DFT results

* C10H6As4Te4 in Fmmm: HSE06+D3(BJ) E_form 0.5 eV/atom
* simple cubic Sb: MACE-MPA-0 (machine-learned potential) modulus of rigidity (Hill average) 24.23 GPa, VRH Young's modulus 61.93 GPa, elastic constant C11 125.9 GPa, elastic constant C12 6.81 GPa, elastic constant C44 11.90 GPa, ν_VRH 0.278 [lab value: Sb (R-3m): shear modulus = 19.61 GPa (polycrystal, 298 K); Sb (rhombohedral, R-3m): Young's modulus = 78 GPa; Sb (α-As type, R-3m): Poisson's ratio = 0.25]
* K3BrI2 in Imm2: LDA (remark: doubtful: it includes the strain energy of another functional's geometry) E_form -1.7 eV/atom
* Ga7P4Sb3 in R3m, rhombohedral, ε_biax = +0.75% in the (11-20) plane: PBEsol strain energy 1.038 meV atom⁻¹, average in-plane stress (tensile positive) 1.056 GPa
* CH7N7O4 in Pc, monoclinic: r²SCAN+D3(BJ) cell parameter a 3.389 Å, b-axis lattice constant 7.301 Å, cell parameter along the c axis 13.77 Å, crystallographic density Dx 1.772 g/cm^3, average nearest-neighbour interatomic distance 1.116 Å, conventional unit cell angle β 94.49 deg [lab value: a = 3.599 Å (single crystal, 293 K, single-crystal X-ray diffraction, on the paper's own axes)]
* Sr2HfTiO6 in I4/m, tetragonal, +4.5% shear deformation between [001] and [110]: SG4 effective mass of electrons 0.72 m₀
* NbSeS in P3m1: MS0 (remark: doubtful: it includes the strain energy of another functional's geometry) energy per atom referenced to the P-3m1-ordered phase with 25% unlike pairs -0.945 meV atom⁻¹
* Hf2Te in C2/m, monoclinic: r2SCAN cell parameter a 15.24 Å, b-axis lattice constant 3.752 Å, cell parameter along the c axis 10.10 Å, crystallographic density Dx 11.15 g/cm^3, average nearest-neighbour interatomic distance 2.931 Å, conventional unit cell angle β 90.53 deg
* CoNi5Si3 in I-4m2, tetragonal: PET-OMat-S (machine-learned potential) volume 12 Å³/atom
* CSe2 in Pa-3, at 0.5 GPa: MS-PBEl effective mass of electrons 1.74 m₀
* RuPd3Pt2Si3 in Amm2, orthorhombic: WC density of states N(E) averaged over approximately EF ± 0.2 eV 0.516 states/eV per atom
* MgO2 in Pa-3: MACE-MPA-0 (machine-learned potential) volume 10 Å³/atom
* RbLiMoO4 in P31c, +0.5% biaxial strain in the (0001) plane: HSE06 calculated lowest direct band-gap energy E_dir 6.266 eV, strain energy 0.009 meV atom⁻¹, average in-plane stress (tensile positive) 0.222 GPa
* HfMoWN3 in Imm2: r2SCAN volume 11 Å³/atom
* Mg2LaTaO6 in R-3, rhombohedral, [11-20] axis strained uniaxially by +2%: r2SCAN strain energy 3.418 meV atom⁻¹, tension-positive uniaxial stress 4.444 GPa
* Re4Fe2CoNi3 in P4mm: HSE06 calculated bandgap 0.0 eV